Simulation summary

## tetragonal AlP [P42/mnm]
DFT (r2SCAN) results
volume per atom: 21.5 Å³ per atom

## Cu3Ta4O12 [Im-3]
r²SCAN+U results
volume per atom: 11.4 Å³ per atom

## monoclinic HgTi3O7 [Cc]
hybrid DFT (HSE06) results
volume per atom: 11.2 Å³ per atom

## trigonal In3S4 [P3m1]
DFT (PBEsol) results
volume per atom: 22.7 Å³ per atom
lab value: In3S4 (Fd-3m): volume = 22.02 Å³/atom (diffraction)

## orthorhombic LuScPd4Ag4 [Amm2]
DFT (PBEsol) results
volume per atom: 16.4 Å³ per atom

## trigonal SrPb2 [P-3m1]
DFT (r2SCAN) results
volume per atom: 35.1 Å³ per atom

## orthorhombic KBiNb4O4F16 [Pnn2]
r²SCANh results
volume per atom: 16.8 Å³ per atom

## cubic Mg2IrAs [F-43m]
r²SCAN+rVV10 results
volume per atom: 15.8 Å³ per atom

## orthorhombic Na2N [Cmm2]
rev-vdW-DF2 results
volume per atom: 23.9 Å³ per atom

## CaZnO2 [R-3m]
DFT (r2SCAN) results
volume per atom: 11.5 Å³ per atom

## monoclinic In3Ta2O6 [C2/m]
r²SCAN+rVV10 results
volume per atom: 16.0 Å³ per atom

## triclinic Te3SeO8 [P-1]
HSE06+D3 results
volume per atom: 14.4 Å³ per atom
lab value: volume = 14.64 Å³/atom (diffraction)

## orthorhombic MnGaO3 [Pmma]
DFT (r2SCAN) results
volume per atom: 11.0 Å³ per atom

## monoclinic Sr2InSbO6 [P21/c]
hybrid DFT (HSE06) results
volume per atom: 13.3 Å³ per atom

## triclinic C12H9BNF5 [P1]
r²SCAN+rVV10 results
volume per atom: 10.4 Å³ per atom

## tetragonal Li5Pd4Pt [P4/m]
DFT (r2SCAN) results
volume per atom: 12.9 Å³ per atom

## trigonal Ti5Ru5Sb [P3m1]
r²SCAN+rVV10 results
volume per atom: 15.6 Å³ per atom

## hexagonal Ti2AsS [P-6m2]
DFT (r2SCAN) results
volume per atom: 16.1 Å³ per atom

## cubic TaRe2Al [Fm-3m]
DFT (r2SCAN) results
volume per atom: 15.2 Å³ per atom

## hexagonal Ni3PdIn4 [P-6m2]
r²SCAN+rVV10 results
volume per atom: 17.6 Å³ per atom

## Li3Pd [Fm-3m]
DFT (r2SCAN) results
volume per atom: 14.5 Å³ per atom
lab value: volume = 14.80 Å³/atom (diffraction)

## monoclinic CuAuSiTe3 [Cc]
DFT (r2SCAN) results
volume per atom: 27.7 Å³ per atom

## monoclinic TaOBr2 [C2/m]
vdW-DF-cx results
volume per atom: 22.8 Å³ per atom

## TaSbO4 [Pna21]
DFT (r2SCAN) results
volume per atom: 13.6 Å³ per atom
lab value: TaSbO4 (Pnna): volume = 13.37 Å³/atom (diffraction)